Simulation summary

Task: estimate the r2SCAN+rVV10 result for rhombohedral Cd5Te4S (R3m).
Answer: lattice thermal conductivity κa at 300 K from r2SCAN BTE calculations 3.27 W/(m·K), b-axis lattice thermal conductivity at 300 K from the Boltzmann transport equation with r2SCAN 3.27 W/(m·K), r2SCAN BTE lattice thermal conductivity along c at 300 K 2.62 W/(m·K), MFP below which phonons contribute 50% of κ_lat at 300 K (r²SCAN, BTE) 101.0 nm, average LTC at 300 K excluding isotope scattering, from r2SCAN Boltzmann transport calculations 3.08 W/(m·K) and four-phonon contribution to the total scattering rate of heat-carrying phonons at 300 K (BTE, r2SCAN) 33.6 %

Task: estimate the r²SCAN result for monoclinic AgGe3Te4 (Pm) (remark: without scattering by electrons; metallic, and in good metals electrons carry most of the heat; the lattice part leaves out scattering by electrons, so may be too high).
Answer: lattice thermal conductivity κa at 300 K from r2SCAN BTE calculations 0.81 W/(m·K), b-axis lattice thermal conductivity at 300 K from the Boltzmann transport equation with r2SCAN 1.17 W/(m·K), r2SCAN BTE lattice thermal conductivity along c at 300 K 0.58 W/(m·K), average LTC at 300 K excluding isotope scattering, from r2SCAN Boltzmann transport calculations 0.89 W/(m·K) and largest principal value of the r2SCAN BTE lattice thermal conductivity tensor at 300 K 1.17 W/(m·K)

Task: estimate the r²SCAN result for Na2Bi4O7 (C2/c).
Answer: lattice thermal conductivity κa at 300 K from r2SCAN BTE calculations 0.90 W/(m·K), b-axis lattice thermal conductivity at 300 K from the Boltzmann transport equation with r2SCAN 1.12 W/(m·K), r2SCAN BTE lattice thermal conductivity along c at 300 K 1.52 W/(m·K), MFP below which phonons contribute 50% of κ_lat at 300 K (r²SCAN, BTE) 14.9 nm, average LTC at 300 K excluding isotope scattering, from r2SCAN Boltzmann transport calculations 1.16 W/(m·K) and four-phonon contribution to the total scattering rate of heat-carrying phonons at 300 K (BTE, r2SCAN) 17.0 %

Task: estimate the r²SCAN result for M-type GdTaO4 (C2/c) (remark: without scattering by spins).
Answer: lattice thermal conductivity κa at 300 K from r2SCAN BTE calculations 6.24 W/(m·K), b-axis lattice thermal conductivity at 300 K from the Boltzmann transport equation with r2SCAN 4.36 W/(m·K), r2SCAN BTE lattice thermal conductivity along c at 300 K 6.28 W/(m·K), average LTC at 300 K excluding isotope scattering, from r2SCAN Boltzmann transport calculations 5.51 W/(m·K) and largest principal value of the r2SCAN BTE lattice thermal conductivity tensor at 300 K 6.37 W/(m·K)

Task: estimate the r²SCAN result for tetragonal strontium ferrate(VI) (I41/a) (remark: without scattering by spins).
Answer: lattice thermal conductivity κa at 300 K from r2SCAN BTE calculations 2.26 W/(m·K), b-axis lattice thermal conductivity at 300 K from the Boltzmann transport equation with r2SCAN 2.26 W/(m·K), r2SCAN BTE lattice thermal conductivity along c at 300 K 1.42 W/(m·K), average LTC at 300 K excluding isotope scattering, from r2SCAN Boltzmann transport calculations 1.98 W/(m·K) and largest principal value of the r2SCAN BTE lattice thermal conductivity tensor at 300 K 2.26 W/(m·K)

Task: estimate the r²SCAN result for monoclinic KNbO2(SeO4)·H2O (P21/c).
Answer: lattice thermal conductivity κa at 300 K from r2SCAN BTE calculations 1.26 W/(m·K), b-axis lattice thermal conductivity at 300 K from the Boltzmann transport equation with r2SCAN 1.30 W/(m·K), r2SCAN BTE lattice thermal conductivity along c at 300 K 1.29 W/(m·K), MFP below which phonons contribute 50% of κ_lat at 300 K (r²SCAN, BTE) 10.7 nm, average LTC at 300 K excluding isotope scattering, from r2SCAN Boltzmann transport calculations 1.23 W/(m·K) and four-phonon contribution to the total scattering rate of heat-carrying phonons at 300 K (BTE, r2SCAN) 25.0 %

Task: estimate the r2SCAN+rVV10 result for monoclinic SiTeS (P21/c).
Answer: lattice thermal conductivity κa at 300 K from r2SCAN BTE calculations 1.02 W/(m·K), b-axis lattice thermal conductivity at 300 K from the Boltzmann transport equation with r2SCAN 1.70 W/(m·K), r2SCAN BTE lattice thermal conductivity along c at 300 K 3.20 W/(m·K), MFP below which phonons contribute 50% of κ_lat at 300 K (r²SCAN, BTE) 22.8 nm, average LTC at 300 K excluding isotope scattering, from r2SCAN Boltzmann transport calculations 1.95 W/(m·K) and four-phonon contribution to the total scattering rate of heat-carrying phonons at 300 K (BTE, r2SCAN) 15.5 %

Task: estimate the r²SCAN result for orthorhombic GaZn2O2N (Cmc21).
Answer: lattice thermal conductivity κa at 300 K from r2SCAN BTE calculations 33.18 W/(m·K), b-axis lattice thermal conductivity at 300 K from the Boltzmann transport equation with r2SCAN 37.37 W/(m·K), r2SCAN BTE lattice thermal conductivity along c at 300 K 40.19 W/(m·K), MFP below which phonons contribute 50% of κ_lat at 300 K (r²SCAN, BTE) 208.5 nm, average LTC at 300 K excluding isotope scattering, from r2SCAN Boltzmann transport calculations 39.02 W/(m·K) and four-phonon contribution to the total scattering rate of heat-carrying phonons at 300 K (BTE, r2SCAN) 7.4 %

Q: What does r2SCAN+rVV10 give for tetragonal BiIn2P (I-42d) (remark: without scattering by electrons)?
A: The lattice thermal conductivity κa at 300 K from r2SCAN BTE calculations is 5.75 W/(m·K), the b-axis lattice thermal conductivity at 300 K from the Boltzmann transport equation with r2SCAN is 5.75 W/(m·K), the r2SCAN BTE lattice thermal conductivity along c at 300 K is 4.88 W/(m·K), the average LTC at 300 K excluding isotope scattering, from r2SCAN Boltzmann transport calculations is 5.47 W/(m·K) and the largest principal value of the r2SCAN BTE lattice thermal conductivity tensor at 300 K is 5.75 W/(m·K).

Task: estimate the r²SCAN result for defect chalcopyrite zinc thiogallate (I-4).
Answer: lattice thermal conductivity κa at 300 K from r2SCAN BTE calculations 13.70 W/(m·K), b-axis lattice thermal conductivity at 300 K from the Boltzmann transport equation with r2SCAN 13.70 W/(m·K), r2SCAN BTE lattice thermal conductivity along c at 300 K 18.30 W/(m·K), MFP below which phonons contribute 50% of κ_lat at 300 K (r²SCAN, BTE) 177.9 nm, average LTC at 300 K excluding isotope scattering, from r2SCAN Boltzmann transport calculations 15.75 W/(m·K) and four-phonon contribution to the total scattering rate of heat-carrying phonons at 300 K (BTE, r2SCAN) 7.5 %

Task: estimate the r²SCAN result for monoclinic Zn3SrO4 (Cm).
Answer: lattice thermal conductivity κa at 300 K from r2SCAN BTE calculations 3.26 W/(m·K), b-axis lattice thermal conductivity at 300 K from the Boltzmann transport equation with r2SCAN 5.17 W/(m·K), r2SCAN BTE lattice thermal conductivity along c at 300 K 3.80 W/(m·K), MFP below which phonons contribute 50% of κ_lat at 300 K (r²SCAN, BTE) 27.0 nm, average LTC at 300 K excluding isotope scattering, from r2SCAN Boltzmann transport calculations 4.03 W/(m·K) and four-phonon contribution to the total scattering rate of heat-carrying phonons at 300 K (BTE, r2SCAN) 15.3 %

Task: estimate the r2SCAN+rVV10 result for Ga2Te3 (Cc).
Answer: lattice thermal conductivity κa at 300 K from r2SCAN BTE calculations 3.51 W/(m·K), b-axis lattice thermal conductivity at 300 K from the Boltzmann transport equation with r2SCAN 2.59 W/(m·K), r2SCAN BTE lattice thermal conductivity along c at 300 K 3.68 W/(m·K), MFP below which phonons contribute 50% of κ_lat at 300 K (r²SCAN, BTE) 65.6 nm, average LTC at 300 K excluding isotope scattering, from r2SCAN Boltzmann transport calculations 3.28 W/(m·K) and four-phonon contribution to the total scattering rate of heat-carrying phonons at 300 K (BTE, r2SCAN) 11.7 %
As measured, Ga2Te3 (F-43m) has a thermal conductivity of 0.013 W/(cm K). As measured, Ga2Te3 (α, F-43m) has a thermal conductivity of 0.47 W/(m K) (300 K).

Task: estimate the r2SCAN+rVV10 result for monoclinic Hg2Ge2Sb3P (C2) (remark: without scattering by electrons; metallic, and in good metals electrons carry most of the heat; the lattice part leaves out scattering by electrons, so may be too high).
Answer: lattice thermal conductivity κa at 300 K from r2SCAN BTE calculations 0.72 W/(m·K), b-axis lattice thermal conductivity at 300 K from the Boltzmann transport equation with r2SCAN 0.81 W/(m·K), r2SCAN BTE lattice thermal conductivity along c at 300 K 0.79 W/(m·K), average LTC at 300 K excluding isotope scattering, from r2SCAN Boltzmann transport calculations 0.76 W/(m·K) and largest principal value of the r2SCAN BTE lattice thermal conductivity tensor at 300 K 0.81 W/(m·K)

Q: What does r²SCAN give for orthorhombic SnZrO4 (Cmmm)?
A: The lattice thermal conductivity κa at 300 K from r2SCAN BTE calculations is 24.21 W/(m·K), the b-axis lattice thermal conductivity at 300 K from the Boltzmann transport equation with r2SCAN is 25.82 W/(m·K), the r2SCAN BTE lattice thermal conductivity along c at 300 K is 39.23 W/(m·K), the MFP below which phonons contribute 50% of κ_lat at 300 K (r²SCAN, BTE) is 63.0 nm, the average LTC at 300 K excluding isotope scattering, from r2SCAN Boltzmann transport calculations is 30.60 W/(m·K) and the four-phonon contribution to the total scattering rate of heat-carrying phonons at 300 K (BTE, r2SCAN) is 3.7 %.

Task: estimate the r2SCAN+rVV10 result for β-gallium(II) sulfide.
Answer: lattice thermal conductivity κa at 300 K from r2SCAN BTE calculations 41.11 W/(m·K), b-axis lattice thermal conductivity at 300 K from the Boltzmann transport equation with r2SCAN 41.11 W/(m·K), r2SCAN BTE lattice thermal conductivity along c at 300 K 3.07 W/(m·K), MFP below which phonons contribute 50% of κ_lat at 300 K (r²SCAN, BTE) 153.1 nm, average LTC at 300 K excluding isotope scattering, from r2SCAN Boltzmann transport calculations 30.50 W/(m·K) and four-phonon contribution to the total scattering rate of heat-carrying phonons at 300 K (BTE, r2SCAN) 10.0 %
In experiments on GaS (P63/mmc), the thermal conductivity is 10 W/(m K) (single crystal, in the basal plane, 295 K, steady-state heat flow).

Q: What does r²SCAN give for zincblende zinc sulfide?
A: The lattice thermal conductivity κa at 300 K from r2SCAN BTE calculations is 36.06 W/(m·K), the b-axis lattice thermal conductivity at 300 K from the Boltzmann transport equation with r2SCAN is 36.06 W/(m·K), the r2SCAN BTE lattice thermal conductivity along c at 300 K is 36.06 W/(m·K), the MFP below which phonons contribute 50% of κ_lat at 300 K (r²SCAN, BTE) is 289.8 nm, the average LTC at 300 K excluding isotope scattering, from r2SCAN Boltzmann transport calculations is 40.66 W/(m·K) and the four-phonon contribution to the total scattering rate of heat-carrying phonons at 300 K (BTE, r2SCAN) is 18.5 %.
Experimentally, it has a thermal conductivity of 26.4 W/(m K) (zincblende, 273 K, natural mineral) and a thermal conductivity of 27 W/(m K) (cubic, single crystal, undoped).